[PBE] AgLi4Cl5 [R-3m]: average volume per atom = 18.1 Å³/atom
[SevenNet-l3i5 (machine-learned potential)] ScInCu2O4 [P-3m1]: average volume per atom = 13.6 Å³/atom
[PBE] WMg [Cmmm], biaxially strained by -1.5% in the (001) plane: average volume per atom = 16.8 Å³/atom [measured: unstrained WMg (P2/c): volume = 32.58 Å³/atom (diffraction)]
[PBE] ordered Hf0.5Zr0.5O2 [P-4m2], -1.6% strain applied along the [110] axis: average volume per atom = 11.3 Å³/atom
[PBE] Mo3W4Ta [Cmmm]: average volume per atom = 16.3 Å³/atom
[PET-OMat-S (machine-learned potential)] ordered Si0.5Ge0.3Sn0.2 [R3m]: average volume per atom = 24.3 Å³/atom
[PBEsol] Ta3Nb3Si2 [R32]: average volume per atom = 16.3 Å³/atom
[PBEsol] AlBNSb [R3m]: average volume per atom = 14.4 Å³/atom
[PBE] MnS [P6_3/mmc], P = 15 GPa: average volume per atom = 12.2 Å³/atom [measured: MnS (F-43m) at ambient pressure: volume = 21.95 Å³/atom (diffraction)]
[PBEsol] Sn [R-3m]: average volume per atom = 27.8 Å³/atom [measured: Sn (I41/amd): volume = 27.05 Å³/atom (diffraction)]
[PBEsol] ordered Sn0.25Ge0.75 [P3m1], -2.4% strain applied along the [0001] axis: average volume per atom = 25.3 Å³/atom
[MACE-MPA-0 (machine-learned potential)] FeCoCuPb [F-43m]: average volume per atom = 14.7 Å³/atom
[PBE] ordered In0.8Ga0.2As0.4Sb0.6 [R3m]: average volume per atom = 32.6 Å³/atom
[PET-OMat-S (machine-learned potential)] HfZrSe4 [I-4m2], +0.75% biaxial strain in the (001) plane: average volume per atom = 27.3 Å³/atom
[CHGNet 0.3.0 (machine-learned potential)] NaLi2CuTiSe4 [P-42m], at 4 GPa: average volume per atom = 22.3 Å³/atom
[vdW-DF-cx] gamma AlTi: average volume per atom = 16.1 Å³/atom
[SevenNet-l3i5 (machine-learned potential)] Hg2PBr [R3m]: average volume per atom = 32.4 Å³/atom
[r2SCAN+rVV10] GeSi3O8 [P3m1]: average volume per atom = 17.7 Å³/atom
[WC] sphalerite (ZnS): average volume per atom = 19.3 Å³/atom [measured: volume = 19.84 Å³/atom (diffraction)]
[AM05] cubic double perovskite TaPb2ScO6: average volume per atom = 13.3 Å³/atom
[rigid-ion Morse (force field)] Zn2MgO3 [Imm2], -2.4% strain applied along the [001] axis: average volume per atom = 11.8 Å³/atom
[PBE] Co4TbP2 [P4_2/mnm]: average volume per atom = 12.7 Å³/atom
[PET-MAD-S 1.6 (machine-learned potential)] GaNbS4 [R-3m]: average volume per atom = 19.2 Å³/atom
[PBE] ZrO2 [P42/nmc], -3% biaxial strain in the (110) plane: average volume per atom = 11.0 Å³/atom [measured: unstrained ZrO2 (P42/nmc): volume = 11.13 Å³/atom (diffraction)]
[PBE] FeLiAs [P4/nmm], magnetic moments reversed on every other (100) plane: average volume per atom = 14.6 Å³/atom [measured: FeLiAs (P4/nmm): volume = 14.94 Å³/atom (100 K, diffraction)]
[LDA] AlSb [Pa-3]: average volume per atom = 25.9 Å³/atom [measured: AlSb (F-43m): volume = 28.86 Å³/atom (diffraction)]
[optB88-vdW] Pb2CGe [P-4m2]: average volume per atom = 26.4 Å³/atom
[SevenNet-l3i5 (machine-learned potential)] Ag2PdSn [Pm], +1% biaxial strain in the (001) plane: average volume per atom = 18.4 Å³/atom
[CHGNet 0.3.0 (machine-learned potential)] AlMnBi2O6 [Amm2]: average volume per atom = 12.5 Å³/atom
[PET-OMat-S (machine-learned potential)] Zn2MgSe3 [Imm2], +4.5% strain applied along the [001] axis: average volume per atom = 25.0 Å³/atom
[PET-MAD-S 1.6 (machine-learned potential)] 4H-Ge: average volume per atom = 23.0 Å³/atom [measured: Ge (Fd-3m): volume = 22.63 Å³/atom (diffraction)]
[PBEsol] PtMn3 [Pm-3m]: average volume per atom = 11.6 Å³/atom [measured: volume = 14.08 Å³/atom (diffraction)]